## chalcopyrite CuGaSe2 [I-42d]
r2SCANh results
computed Eg: 1.27 eV
experiment: band gap = 1.67 eV (chalcopyrite)

## Mg8Al16Ge8PN31 [Cm, no. 8]
r2SCANh results
computed Eg: 3.54 eV

## K3Se5 [P1, no. 1]
r2SCAN+rVV10 results
computed Eg: 1.05 eV

## IrSi64 [R-3m]
revTPSS results
computed Eg: 0.00 eV

## TaNb6Sb [Pm-3, no. 200]
r²SCAN results
computed Eg: 0.00 eV

## rocksalt lead(II) telluride [Fm-3m, no. 225]
QSGW results
computed Eg: 1.27 eV
experiment: band gap = 0.3 eV (approximate)

## Ti2Cu [I4/mmm, no. 139]
r2SCAN+rVV10 results
computed Eg: 0.00 eV

## K2AgVS4 [Fddd, no. 70]
DD-r2SCANH with spin-orbit coupling results
computed Eg: 3.08 eV

## Mg3TeO6 (magnesium orthotellurate) [R3, no. 146]
HSE06 results
computed Eg: 5.04 eV

## Na2ZnSe2 [Ibam, no. 72]
G0W0 with spin-orbit coupling results
computed Eg: 3.58 eV
experiment: band gap = 2.9 eV (powder, diffuse reflectance)

## Ba15PbCu32O32 [I-4m2, no. 119]
HSE06 results
computed Eg: 2.71 eV

## ZnPdPt2O6 [Cmmm]
TASK results
computed Eg: 1.09 eV

## SrZn4O5 [P63mc]
DD-RSH-CAM with spin-orbit coupling results
computed Eg: 3.72 eV

## Y5Se3 [Pnma]
r²SCAN results
computed Eg: 0.00 eV

## NbAsTe [Immm, no. 71]
r²SCAN results
computed Eg: 0.00 eV

## ZrCoSiH [P4/nmm, no. 129]
HSE06 results
computed Eg: 0.00 eV

## CdZnS2 [P-4m2, no. 115]
HSE06 results
computed Eg: 2.55 eV

## SrLaAlO4 [I4mm]
HSE06 results
computed Eg: 4.56 eV

## Zr6Pd7Al16 [Fm-3m, no. 225]
r2SCAN+rVV10 results
computed Eg: 0.00 eV

## BaMg2Sb2 [P-3m1, no. 164]
DD-r2SCANH with spin-orbit coupling results
computed Eg: 1.43 eV

## KBaPSe4 [Pnma, no. 62]
HSE06 results
computed Eg: 2.05 eV

## AuBi2 [Pa-3, no. 205]
r2SCANh results
computed Eg: 0.00 eV

## GeSiTe3 [P21/c, no. 14]
an optimally tuned hybrid with spin-orbit coupling results
computed Eg: 1.91 eV

## BaSe2S [P-421m, no. 113]
HSE06 results
computed Eg: 1.92 eV